Calculated properties

| compound | symmetry | case | functional | atomic volume [Å3/atom] | expt. |
|---|---|---|---|---|---|
| InAl3P2Sb2 | R3m | - | PET-OMAD-S (machine-learned potential) | 25.8 | - |
| bismuth selenoiodide | Cmc21 | - | r2SCAN+D3(BJ) | 34.8 | BiSeI (Pnma): volume = 32.34 Å³/atom (293 K, diffraction) |
| InAl3Sb2As2 | R3m | - | LDA | 26.8 | - |
| scandium oxide | R-3 | - | rigid-ion Morse (force field) | 12.4 | Sc2O3 (Ia-3): volume = 11.96 Å³/atom (diffraction) |
| InBP2 | R3m | +2.4% uniaxial strain along [1-100] | r2SCAN | 18.5 | - |
| Zn4SSeTe2 | Cm | -3% uniaxial strain parallel to [010] | PET-OMat-S (machine-learned potential) | 25.3 | - |
| W3SnS6Se2 | P3m1 | - | r2SCAN+D3(BJ) | 19.6 | - |
| Sc2CS | R3m | -1% biaxial strain in the (0001) plane | r2SCAN | 15.2 | - |
| Ti3MoC3N | R3m | - | PBEsol | 9.8 | - |
| YCuSn | P63mc | - | HSE06 | 21.6 | - |
| Ti5Ga | Cmmm | +3% uniaxial strain parallel to [001] | r2SCAN+SOC | 16.7 | - |
| AlInF4 | C2/c | - | r2SCAN+rVV10 | 13.1 | - |
| Y2CS | R3m | biaxial ε∥ = -0.75%, (11-20) plane | PBEsol | 18.3 | - |
| Cs4TlCl5 | I4 | -2.4% uniaxial strain along [100] | r2SCAN+SOC | 40.6 | - |
| Hf3ZrCN3 | Pm-3m | - | OFR2 | 11.8 | - |
| HfTiGe2C4 | P3m1 | - | AM05 | 13.3 | - |